Compound; Space group; Case; lab value; Method; Remark; Result
orthorhombic NaFePt2; Pnma; elements: metals; -; DFT (r2SCAN); -; lowest E_f (antisite pair) 0.24 eV
orthorhombic GaHfTaN4; Imma; -; -; DFT (r2SCAN); -; cell volume per atom 12.1 Å^3/atom
(100) tetragonal K2ZnSi4 surface; P-4m2; -; -; DFT (r2SCAN); -; valence band maximum below the vacuum level 2.84 eV
Mg30CoFeO32; P4/mmm; -; -; r²SCAN+U; -; E_form -2.94 eV per atom
triclinic SnMoO4F2; P-1; -; -; hybrid DFT (HSE06); -; "computed min. direct gap 3.62 eV; computed band gap with SOC 3.45 eV"
Cu4TiS4; P-43m; -; -; r²SCAN+rVV10; -; cell volume per atom 17.0 Å^3/atom
Ni8PtGa18S36; C2/m; -; -; r²SCAN+rVV10; -; computed energy gap 0.41 eV
(41-50) rhombohedral LuTa3Re3Os surface; R-3m; -; -; DFT (r2SCAN); -; surface energy σ 3.15 J/m²
monoclinic PbCdV2O8; C2/m; -; -; r²SCAN+U; -; computed energy gap 2.16 eV
monoclinic NiScO3; P2_1/c; Va_O^0, oxygen chemical potential at its upper limit; -; DFT (r2SCAN); -; energy of formation 2.74 eV
Al2O3; R-3m; -; Al2O3 (R-3c): band gap = 9.0 eV; r²SCAN+rVV10; -; computed energy gap 0.00 eV
LiAg3Se2; Pn-3m; -; -; r²SCAN+rVV10; -; net magnetic moment μ 0.00 μB/atom
triclinic VMo6Se8; P1; -; -; DFT (r2SCAN); -; cell volume per atom 21.0 Å^3/atom
orthorhombic Ba3Pd2Te; Pmmn; -; -; r²SCAN+rVV10; -; "elastic shear modulus 16 GPa; Young's modulus 41 GPa"
rhombohedral BiRu3O9; R-3; -; -; HSE06+D3; -; E_form -0.87 eV per atom
Hf4MoC5; I4/m; -; -; DFT (r2SCAN); -; "density 12.07 g/cc; signed distance to the hull of all other phases (positive above) 64 meV atom⁻¹; atomization energy per atom 7.76 eV per atom; DOS(EF) 0.34 per eV per atom"
monoclinic CuHgZnBeAlTe5; C2; -; -; r²SCAN+rVV10; -; "density 6.05 g/cc; signed distance to the hull of all other phases (positive above) 10 meV atom⁻¹; atomization energy per atom 3.03 eV per atom"
mullite-type Bi2Fe4O9; -; -; -; hybrid DFT (HSE06); -; net magnetic moment μ 0.00 μB/atom
(131) monoclinic Na2TiO3 surface; Cc; -; -; DFT (r2SCAN); perhaps lowered by a distortion; surface energy σ 0.90 J/m²
Mg6SnO8; Fm-3m; -; -; DFT (r2SCAN); -; cell volume per atom 10.4 Å^3/atom
triclinic KHTe2O6F2; P-1; -; -; r²SCAN+rVV10; -; "density 3.91 g/cc; signed distance to the hull of all other phases (positive above) 32 meV atom⁻¹; atomization energy per atom 3.73 eV per atom"
KNOF2; Pnma; -; -; DD-r²SCANH; -; computed energy gap 8.23 eV
rhombohedral LiCuWO4; R-3; -; -; r²SCAN+U; -; cell volume per atom 14.0 Å^3/atom
(112) tetragonal KMnS2 surface; I-42d; -; -; DFT (r2SCAN); may be polar; surface energy σ 0.46 J/m²
(011) monoclinic MgRhGa2 surface; P2_1/c; -; -; learned potential, on a structure that it relaxed and DFT didn't; -; E_ads of CO (MLIP energy and geometry, no DFT relaxation) -1.36 eV
orthorhombic MnTh2N3; Immm; -; -; DFT (r2SCAN); -; computed energy gap 0.00 eV
cubic Ca3SnSe4; Pm-3m; -; -; hybrid DFT (HSE06); -; "computed min. direct gap 0.32 eV; computed band gap with SOC 0.00 eV"
trigonal Cd3Sn2TeI4Br4; P-3m1; -; -; G₀W₀@r²SCAN (with r²SCAN's spin-orbit coupling added); -; "computed min. direct gap (G0W0, incl. SOC) 1.26 eV; computed energy of the minimum direct gap above Eg in G₀W₀ with SO coupling 0.00 eV"
orthorhombic calcium metaborate; Pbcn; -; -; DFT (r2SCAN); -; K0 84 GPa
cubic LiCu4Sb; F-43m; -; -; DFT (r2SCAN); -; E_form -0.12 eV per atom
cubic MgMo2O4; Fd-3m; -; -; r²SCAN+U; -; E_form -2.25 eV per atom
tetragonal GdLu2Al5O12; I4_1/acd; -; -; an estimate of Ce³⁺'s light (PBEsol ΔSCF and a learned potential's force constants, scaled to measurement); -; estimated Ce³⁺ 5d→4f emission energy 2.54 eV